With PBE, we obtain for the (11-20) surface plane of Al2Ni (P-3m1, #164) (4.2-Å-thick slab) a density of states within about 0.2 eV of the Fermi energy of 0.585 states/eV per atom.

Calculations on TaLi4KO5 (P-1, #2) with vdW-DF2 (remark: doubtful) yield an average electron effective mass of 3.53 m0.

Calculations on BiSeI (Pnma) with LDA (remark: doubtful: it includes the strain energy of another functional's geometry) yield a formation energy of -0.55 eV per atom. Measurements on BiSeI (Pnma) find a formation enthalpy of -103 kJ/mol (at 298 K, by electromotive force measurements).

With PBE, we obtain for the (11-20) surface of Ga3PAsSb (P3m1) (4.1 Å film) a VBM depth below vacuum of 5.19 eV.

With PBEsol, we obtain for the (111) surface of NiSi2 (Fm-3m) (12.5 Å film) a work function of 4.56 eV. In experiments on NiSi2 (Fm-3m), the work function is 5.03 eV.

With LDA, we obtain for mercury incorporated on the aluminum sublattice in Al2YLaO6 (Imm2, #44) (site fraction 1/8) a total spin moment per cell of 1 μ_B and a max. atomic spin moment ms of 0.178 μ_B.

With AM05, we obtain for neutral titanium on the strontium site in TiHfSr2O6 (I4/m, #87) (pure-element reservoirs, 30-atom supercell) (remark: doubtful: it includes the strain energy of another functional's geometry) a defect formation energy of 3.60 eV.

With r2SCAN, we obtain for hafnium incorporated on the zirconium sublattice in ZrN (Immm, #71) (+3% equibiaxial strain parallel to (110), Hf doping level 12.5%) a density of states within about 0.4 eV of the Fermi energy of 0.314 states/eV per atom.

With PBE, we obtain for alpha-LiSiNO a volume per atom of 10.0 Å3/atom.

Calculations on Ba2MnMoO6 (Fm-3m) with LDA (remark: doubtful: the moment doesn't fit the electron count, so bands are partly filled on this k-mesh) yield a max. atomic spin moment ms of 3.782 μ_B. Measurements on it find an ordered moment of 3.87 μB (for Mn, in a non-collinear model, at 1.5 K, by neutron diffraction, on a powder).

With optB86b-vdW, we obtain for the (11-20) surface plane of AgCo (P-6m2, #187) (9.3-Å-thick slab) a net magnetization of 0.82 μB/atom.

Calculations on In3ScN4 (P-43m, #215) with SCAN yield a volume per atom of 15.3 Å3/atom.

With PBE, we obtain for the (100) surface plane of costibite CoSbS (Pmn21, #31) (3.6-Å-thick slab) an E_vac − E_CBM of 4.63 eV.

Calculations on a (110)-oriented film of PdNi (thickness ≈ 8 Å, indexed as {100} in the underlying cubic cell, Cu substituted for the outermost Ni) with PBE yield a work function of 4.74 eV.

Calculations on phosphorus incorporated on the oxygen sublattice (next to 3 Ni) in Zn2Ni3O8 (P63mc, #186) (site fraction 1/16) with HSE06 (remark: doubtful: the moment doesn't fit the electron count, so bands are partly filled on this k-mesh) yield a computed widest gap in the density of states around EF of 1.027 eV, a computed energy separation between the highest filled and lowest empty states of 0.000 eV, a total spin moment per cell of 6 μ_B and a max. atomic spin moment ms of 0.929 μ_B.

With rVV10, we obtain for a 2D slab of MoSeTe (P63mc, #186) (1-layer) (remark: doubtful) an E_vac − E_CBM of 3.69 eV.

With RPBE, we obtain for CoTi (Pm-3m) a density of states within about 0.2 eV of the Fermi energy of 0.938 states/eV per atom and an average Fermi velocity of 3.479 10⁵ m/s.

With r2SCAN, we obtain for β-GaS (P63/mmc) a computed widest gap in the density of states around EF of 1.913 eV and a computed energy separation between the highest filled and lowest empty states of 1.913 eV. Experimentally, it has a band gap of 2.5 eV.

With LDA, we obtain for the (110) surface plane of beta-Sn (I41/amd, #141) (8.2-Å-thick slab) a work function of 4.61 eV. Experiment gives Sn (A5, I41/amd) a work function of 4.31 eV (photoelectric).

With PET-MAD-S 1.6 (machine-learned potential), we obtain for hafnium incorporated on the titanium sublattice in rock-salt TiC (site fraction 1/16) a substitutional energy of 0.06 eV.

Calculations on In2PAs (R3m, #160) with PBEsol yield an a of 4.230 Å and a c lattice constant of 41.45 Å.

Calculations on Ag substituting for Pt in NiAs-type PtSn (P63/mmc) (6.25% Ag) with TPSS yield a density of states within about 0.4 eV of the Fermi energy of 0.389 states/eV per atom.

With PBEsol, we obtain for magnesium incorporated on the silicon sublattice (site 4 of 9) in GeSi9 (R3m, #160) (site fraction 1/36) an a of 3.862 Å, a c lattice constant of 47.72 Å, an average distance from the dopant site to its 4 nearest neighbors of 2.574 Å and an atomic volume change ΔΩ/Ω0 of 1.250 %.

With vdW-DF-cx, we obtain for a neutral N vacancy in InN (F-43m) (32-atom cell, N-rich) (remark: doubtful: it includes the strain energy of another functional's geometry) a defect formation energy of 1.71 eV.

With PET-OMat-S (machine-learned potential), we obtain for neutral germanium on the silicon site in GeSiO4 (Cmmm, #65) (pure-element reservoirs, 48-atom supercell) a defect formation energy of 3.02 eV.

With PBEsol, we obtain for chlorine incorporated on the tellurium sublattice (6-fold site) in a sheet of GeIn2Te4 (25% Cl-doped) a density of states within about 0.4 eV of the Fermi energy of 0.406 states/eV per atom.

Calculations on a (100)-oriented film of HfO2 (around 10 Å in thickness) with r2SCAN+rVV10 yield an E_vac − E_CBM of 3.40 eV.

With PET-OMat-S (machine-learned potential), we obtain for ilmenite TiCoO3 a volume per atom of 10.5 Å3/atom. As measured, it has a volume of 10.27 Å³/atom (diffraction).

Calculations on the (001) surface plane of Nb2Ta3 (C2/m, #12) (5.1-Å-thick slab) with MACE-MPA-0 (machine-learned potential) yield a surface formation energy of 2.27 J/m^2.

With r2SCAN, we obtain for the (0001) surface of C40 CrSi2 (P6222) (10.5 Å film) (remark: doubtful) a work function of 4.20 eV. When CrSi2 (P6222) is measured, the work function is 3.78 eV.

With MACE-MPA-0 (machine-learned potential), we obtain for the (010) surface plane of PbCdO2 (P21/m, #11) (6.0-Å-thick slab) a surface formation energy of 0.38 J/m^2.

With PBEsol, we obtain for the (10-10) surface plane of 2H-SiGe (slab thickness 6.8 Å, H-passivated) an excess energy per unit surface area vs. the bulk and free H2 molecules of 0.252 J/m^2.